According to r2SCAN, Ga1 La5 [C2/m] has an average Bader volume per La atom of 34.9 Å^3 and an average Bader volume per Ga atom of 32.4 Å^3.

According to r2SCAN+rVV10, Cu1 Ga1 Se1 Te1 [Cc] has a bulk modulus B0 of 65 GPa.

At the r2SCAN level, Ag1 Au1 Mn1 Zn1 [F-43m] shows a CIELAB lightness of 87, an a* of 2, a color parameter b* of 32 and a chroma (C*ab) of 33.

When SnSe0.75S0.25 (alloy, Pnma) is measured, the band gap is 0.94 eV (300 K). At the HSE06 level, ordered SnSe0.75S0.25 [Pmn2_1] shows a calculated minimum vertical gap between the valence and conduction bands of 0.64 eV, a calculated band gap with SOC of 0.55 eV and a calculated smallest same-k valence-to-conduction gap with SOC of 0.55 eV.

At the r2SCAN+rVV10 level, Cl4 F1 Tc1 [P-1] shows an enthalpy of formation of -1.17 eV per atom.

According to r2SCAN, TbMoO4Cl [C2/m] has an enthalpy of formation of -2.75 eV per atom.

At the r2SCAN level, Pd1 Pt2 Ti5 [P-4m2] shows an average Bader volume per Ti atom of 11.0 Å^3, an average Bader volume per Pd atom of 19.9 Å^3 and an average Bader volume per Pt atom of 25.1 Å^3.

At the r2SCAN level, Ca2 Co1 Rh1 Sn4 [Amm2] shows a magnetic moment per atom of 0.00 μB per atom.

At the r2SCAN+rVV10 level, Cu2Sb2S5 [C2/m] shows an avg. Im ε_inter for λ from 800 to 2500 nm of 10.

According to r2SCAN+rVV10, Bi2 Pb6 S7 Se2 [R-3m] has an occupation n_6s per Pb atom of 1.9, a lead 6s band centre (filled states only, valence band top at zero) of -7.35 eV, an occupation n_6p per Pb atom of 1.5, an occupation n_6s per Bi atom of 2.0, a bismuth 6s band centre (filled states only, valence band top at zero) of -10.58 eV and an occupation n_6p per Bi atom of 2.3.

According to r2SCAN, Al7 Nb6 [R-3m] has an unscreened Drude ħω_p of 3.42 eV, a lowest bare plasma energy over all polarisations of 3.25 eV, a lowest-energy plasmon of 18.42 eV, an absorptance averaged over the solar spectrum in the opaque limit of 40 %, a luminous transmittance T_lum for a 10 nm thin film of 20 % and a hyperbolic bandwidth of 0.00 eV.

According to r2SCAN+rVV10, Cl2 Cs2 F2 Pd1 [Cmmm] has a calculated minimum vertical gap between the valence and conduction bands of 2.01 eV.

At the r2SCAN+rVV10 level, Ge1 La6 Sb2 [Amm2] shows a d ln μ/d ln V of the magnetic moment μ of 1.64 and a bulk modulus −V(∂P/∂V) of 50.8 GPa.

According to r2SCAN, Pd6 Sn1 Y2 [P-3m1] has an optical absorption per unit volume of a small spherical particle in water between 400 and 700 nm of 17 μm²/μm³ and an optical absorption per unit volume of a small spherical particle in water between 700 and 1350 nm of 5.3 μm²/μm³.

At the r2SCAN level, Er3Ni6Si2 [Im-3m] shows a bulk modulus B0 of 135 GPa.

According to r2SCAN, Ge2 In1 La4 [I-42d] has an electric field gradient (EFG) Vzz at lanthanum nuclei of -9.35 ×10²¹ V/m², an EFG asymmetry (La) of 0.42, a magnitude of e²qQ/h at the La site of 46.6 MHz, a maximum lanthanum nuclear quadrupole resonance (NQR) frequency of 9.80 MHz, an electric field gradient (EFG) Vzz at indium nuclei of -2.90 ×10²¹ V/m² and an EFG asymmetry (In) of 0.00.